First-principles data

According to LAK, Mg₂AsI(112̄0) surface [R3m] (film 4.4 angstroms in thickness) has an ionization potential of 5.4 eV.
At the PBEsol level, N incorporated on the O sublattice (NO) (site 5 of 5) in SiO₂ [C2] (1 out of 24) shows a lattice constant a of 6.878 Å, a lattice constant b of 7.648 Å, a lattice constant c of 6.818 Å, a mean distance from the doped site to its 2 nearest neighbours of 1.678 Å and a change in volume per atom of 0.720 %.
Experiment gives ScFeO3 (R3c) an ordered moment of 3.71 μB (for Fe, roughly, at 5 K). According to r²SCAN, ScFeO₃ [R32] (remark: not the ground state) has a hole mass (harmonic mean over directions) of 1.590 m_e and a largest spin moment on one atom of 4.104 μB.
At the PBEsol level, Sn2SeS3 [P1] shows a hole mass (harmonic mean over directions) of 0.512 m_e and an energy of mixing from SnS2 and SnSe2 in the I-42d structure of 1.419 meV/atom.
According to rev-vdW-DF2, TaSnS4 [P2/m] has an energy of formation of -0.8 eV per atom.
At the SCAN level, V2CoNi3Sn2 [Pn-3m] shows a net moment of 0.7 μB per atom.
At the r²SCAN level, Mg incorporated on the Ti sublattice (MgTi) (site 2 of 2) in Ti₂IrPtSi₄ [Pm] (1 out of 8) shows a density of states within about 0.4 eV of the Fermi level of 0.391 states/eV per atom.
According to r²SCAN, Ni₂AlAs(010) surface [Pmn2₁] (film 10.8 angstroms in thickness) has a density of states at the Fermi level of 0.553 states/eV per atom.